First-principles data

monoclinic Sr2W3O8 [C2/m, No. 12], (010)-plane biaxial strain: -3.6%, cell clamped out of plane by GGA-PBEsol -> density of states within about 0.4 eV of the Fermi level 0.117 states/eV per atom, energy relative to the unstrained cell 43.87 meV/atom, mean in-plane stress, positive in tension -15.67 GPa
orthorhombic Mg2GeO4 (magnesium orthogermanate) [Cmc21, No. 36] by HSE06 hybrid DFT -> volume 9.3 Å³ per atom [observed: Mg2GeO4 (Fd-3m): volume 10.01 Å³/atom (diffraction)]